MgO (space group Fm-3m), +1.6% biaxial strain in the (001) plane
functional: GGA-PBEsol
volume: 10 Å³ per atom
experimental value: unstrained MgO (Fm-3m): volume = 9.33 Å³/atom (diffraction)

orthorhombic In2GaAsSb2 (space group #31), under uniaxial strain of +2.4% in the [100] direction
functional: PBEsol+D3(BJ)
theoretical band gap: 0.0 eV

orthorhombic Ta2GeTe (space group #44)
functional: CHGNet 0.3.0 (machine-learned potential)
remark: doubtful: it relaxed to a cell whose proportions differ from the given one's by over 8%
volume: 21 Å³ per atom

monoclinic Bi2CuSn (space group #6)
functional: r²SCAN
remark: doubtful
mean Fermi velocity: 8.982 10⁵ m/s